Calculated properties

In experiments on CaC2 (I4/mmm), the highest zone-centre phonon is 1864 cm⁻¹ (powder, Raman at room temperature).
Q: What does DFT (LDA) give for CaC2 (P42/mnm) (remark: without LO-TO splitting)?
A: The highest zone-center phonon frequency is 1952 cm-1.

Q: What does PET-OMat-S (machine-learned potential) give for Mn3Co4Pb (I4/mmm)?
A: The volume is 12.7 Å³/atom.

Experiment gives Au (P63/mmc) a volume of 17.77 Å³/atom (diffraction).
Task: estimate the SevenNet-0 (machine-learned potential) result for hcp Au (P63/mmc).
Answer: volume 18.2 Å³/atom

Q: What does DFT-PBEsol give for PtRhCu2 (Cmmm)?
A: The volume is 12.9 Å³/atom.

Task: estimate the PET-OMat-S (machine-learned potential) result for Ta2PtPd (Cmmm).
Answer: bulk modulus 219 GPa

Measurements on PdCu (Pm-3m) find a volume of 13.34 Å³/atom (diffraction).
Q: What does PET-OMat-S (machine-learned potential) give for PdCu (R-3m)?
A: The volume is 13.6 Å³/atom.

Q: What does WC give for HfZrNi2 (Amm2)?
A: The density of states within about 0.2 eV of the Fermi level is 0.639 states/eV per atom and the mean Fermi velocity is 3.237 10⁵ m/s.

Task: estimate the BEEF-vdW result for BiSO (I4/mmm).
Answer: calculated band gap 0.50 eV

Task: estimate the r2SCAN+D3(BJ) result for Mg2PbGeBi4 (I-4).
Answer: density of states within about 0.2 eV of the Fermi level 0.049 states/eV per atom

Task: estimate the hybrid DFT (HSE06) result for CrTiHfN3 (Imm2).
Answer: net magnetic moment 0.40 μB/atom

Task: estimate the hybrid DFT (HSE06) result for AgAl (P4_2/mmc).
Answer: density of states within about 0.2 eV of the Fermi level 0.252 states/eV per atom

Task: estimate the hybrid DFT (HSE06) result for AgCuHgSiSe4 (I-4).
Answer: calculated smallest direct gap 0.845 eV and hole mass (harmonic mean over directions) 0.259 m_e

Q: What does rVV10 give for TaMoSe2Te2 (P3m1) (+1.6% biaxial strain in the (0001) plane, other dimensions held) (remark: without LO-TO splitting)?
A: The highest zone-center phonon frequency is 284 cm-1.

Q: What does DFT (r2SCAN) give for InGe2Sb (I-42d)?
A: The mean distance to the nearest neighbour is 2.659 Å, the lattice constant a is 6.165 Å, the lattice constant c is 12.27 Å and the mean distance from the In site to its 4 nearest neighbours is 2.653 Å.

Q: What does HSE12 give for SrMgPtGe2 (I-4m2)?
A: The density of states within about 0.2 eV of the Fermi level is 0.235 states/eV per atom, the shear modulus (Hill average) is 50.22 GPa, the Young's modulus (Hill average) is 124.7 GPa, the elastic constant C11 is 137.7 GPa, the elastic constant C12 is 39.44 GPa and the elastic constant C13 is 52.87 GPa.

Q: What does HISS give for CaZnBr2 (R-3m) (on the lattice of CaHgBr2)?
A: The calculated smallest direct gap is 3.359 eV.